BeIn5O8 in F-43m, #216; N12; electronic DOS in a window of about ±0.4 eV centered on the Fermi energy 0.117 states/eV per atom
BaScRhO6 in P-31c, #163, -1% biaxial strain in the (0001) plane; DFT (r2SCAN) (remark: doubtful: the average over energy may be far from the value at the Fermi level itself, and can even change the other way); electronic DOS in a window of about ±0.4 eV centered on the Fermi energy 0.591 states/eV per atom; spin polarisation near the Fermi level 30.11 %
Heusler Co2FeSi; PBEsol+SOC; electronic DOS in a window of about ±0.4 eV centered on the Fermi energy 1.163 states/eV per atom; largest single-site spin moment (m_max) 2.649 μB; largest single-atom μ_orb (magnitude) 0.068 μB; vs expt.: ordered moment = 2.6 μB (L2_1 full Heusler, for Fe, 300 K, XMCD at L2)
FePt2Zn in Pmmm, #47, spins parallel; DFT (PBEsol); electronic DOS in a window of about ±0.4 eV centered on the Fermi energy 0.611 states/eV per atom; spin polarisation near the Fermi level -54.12 %; largest single-site spin moment (m_max) 3.052 μB
Mn2IrRh2PtAl2 in I-4, #82; HSEsol; electronic DOS in a window of about ±0.4 eV centered on the Fermi energy 0.140 states/eV per atom; spin polarisation near the Fermi level 20.04 %; largest single-site spin moment (m_max) 4.162 μB
FeNi7B4 in Cmm2, #35, +4.5% shear strain between [001] and [010]; DFT (r2SCAN); electronic DOS in a window of about ±0.4 eV centered on the Fermi energy 0.626 states/eV per atom; spin polarisation near the Fermi level -17.71 %; largest single-site spin moment (m_max) 2.424 μB
V2SnO6 in P-31m, no spin; hybrid DFT (HSE06); electronic DOS in a window of about ±0.4 eV centered on the Fermi energy 0.570 states/eV per atom
Mo2Pt2Se5Te3 in P3m1; DFT (LDA) (remark: doubtful: the average over energy may be far from the value at the Fermi level itself, and can even change the other way); electronic DOS in a window of about ±0.4 eV centered on the Fermi energy 0.609 states/eV per atom
Y2C3 in I-43d, at 16 GPa; AM05; electronic DOS in a window of about ±0.4 eV centered on the Fermi energy 0.336 states/eV per atom
PuPd2Si2 in I4/mmm, #139, +0.8% biaxial strain in the (110) plane; DFT (PBEsol); electronic DOS in a window of about ±0.4 eV centered on the Fermi energy 1.661 states/eV per atom; strain energy per atom 1.201 meV per atom; mean in-plane normal stress in the tension-positive convention 1.325 GPa
MgMnCoPt in P-42m, -1% biaxial strain in the (100) plane; hybrid DFT (HSE06); electronic DOS in a window of about ±0.4 eV centered on the Fermi energy 0.384 states/eV per atom; largest single-site spin moment (m_max) 4.260 μB
TaCoSe5 in Cmcm, #63, +1.5% uniaxial strain along [100]; rVV10; electronic DOS in a window of about ±0.4 eV centered on the Fermi energy 0.753 states/eV per atom; strain energy per atom 1.634 meV per atom; stress along the uniaxial loading direction (positive for tension) 1.560 GPa
CaAgCl4 in I4/mcm; DFT (PBEsol); electronic DOS in a window of about ±0.4 eV centered on the Fermi energy 0.351 states/eV per atom
Au6InO8 in Fm-3m, #225; DFT (LDA); electronic DOS in a window of about ±0.4 eV centered on the Fermi energy 0.437 states/eV per atom
AuGa2Sb3As6 in P3m1, #156; rev-vdW-DF2; electronic DOS in a window of about ±0.4 eV centered on the Fermi energy 0.358 states/eV per atom
Hf2Sn3Se10 in C2/m, +1.5% biaxial strain in the (001) plane; vdW-DF2; electronic DOS in a window of about ±0.4 eV centered on the Fermi energy 0.272 states/eV per atom
InGeSb in Cm; DFT (r2SCAN); electronic DOS in a window of about ±0.4 eV centered on the Fermi energy 0.385 states/eV per atom
FeCoSi in Pnma; HISS; electronic DOS in a window of about ±0.4 eV centered on the Fermi energy 0.240 states/eV per atom; spin polarisation near the Fermi level -27.30 %; largest single-site spin moment (m_max) 2.916 μB
TiNiAl6 in C2, #5; vdW-DF3-opt2; electronic DOS in a window of about ±0.4 eV centered on the Fermi energy 0.413 states/eV per atom
Nb2Ni in Fmmm, Fmm2 order; DFT (r2SCAN); electronic DOS in a window of about ±0.4 eV centered on the Fermi energy 0.834 states/eV per atom; total energy with respect to the Fmmm-ordered phase -0.003 meV per atom
VMo2PtTe8 in P2/m, #10; optB88-vdW; electronic DOS in a window of about ±0.4 eV centered on the Fermi energy 0.727 states/eV per atom; spin polarisation near the Fermi level 19.74 %; largest single-site spin moment (m_max) 1.699 μB
Pt7Ni4 in P-1, #2; DFT (LDA) (remark: doubtful: the average over energy may be far from the value at the Fermi level itself, and can even change the other way); electronic DOS in a window of about ±0.4 eV centered on the Fermi energy 1.560 states/eV per atom
PdPt3Si4 in P-1, #2, -4.5% uniaxial strain along [100], other dimensions held; DFT (PBEsol); electronic DOS in a window of about ±0.4 eV centered on the Fermi energy 0.240 states/eV per atom; strain energy per atom 30.55 meV per atom; stress along the uniaxial loading direction (positive for tension) -15.61 GPa
Fe3CoPtNi7 in Pmmm, -1% biaxial strain in the (001) plane; HSE12s; electronic DOS in a window of about ±0.4 eV centered on the Fermi energy 0.237 states/eV per atom; spin polarisation near the Fermi level -28.08 %; largest single-site spin moment (m_max) 3.566 μB
HfZr2Zn3 in I4/mmm; DFT (PBEsol) (remark: doubtful: the average over energy may be far from the value at the Fermi level itself, and can even change the other way); electronic DOS in a window of about ±0.4 eV centered on the Fermi energy 0.474 states/eV per atom
CaZn in P4/mmm, #123; DFT (PBEsol); electronic DOS in a window of about ±0.4 eV centered on the Fermi energy 0.679 states/eV per atom
TaNbW2Ru4Co8 in I4mm; DFT (r2SCAN); electronic DOS in a window of about ±0.4 eV centered on the Fermi energy 0.789 states/eV per atom
Cu2HgSnSe2Te2 in P1; DFT (LDA); electronic DOS in a window of about ±0.4 eV centered on the Fermi energy 0.159 states/eV per atom
Hg6Se5Te in P-3m1, #164, on the lattice of Sn6Se5Te; vdW-DF-C09 (remark: doubtful); electronic DOS in a window of about ±0.4 eV centered on the Fermi energy 0.450 states/eV per atom
Ta7Co6 in R-3m, #166, at 6 GPa; WC; electronic DOS in a window of about ±0.4 eV centered on the Fermi energy 1.019 states/eV per atom
Ni5Al6 in Immm, #71, +2% biaxial strain in the (001) plane, other dimensions held; DFT (r2SCAN); electronic DOS in a window of about ±0.4 eV centered on the Fermi energy 0.397 states/eV per atom; strain energy per atom 11.22 meV per atom; mean in-plane normal stress in the tension-positive convention 6.974 GPa
NbW3S4Se4 in Imm2, #44, +2% uniaxial strain along [001]; rVV10; electronic DOS in a window of about ±0.4 eV centered on the Fermi energy 0.335 states/eV per atom; strain energy per atom 4.300 meV per atom; stress along the uniaxial loading direction (positive for tension) 3.244 GPa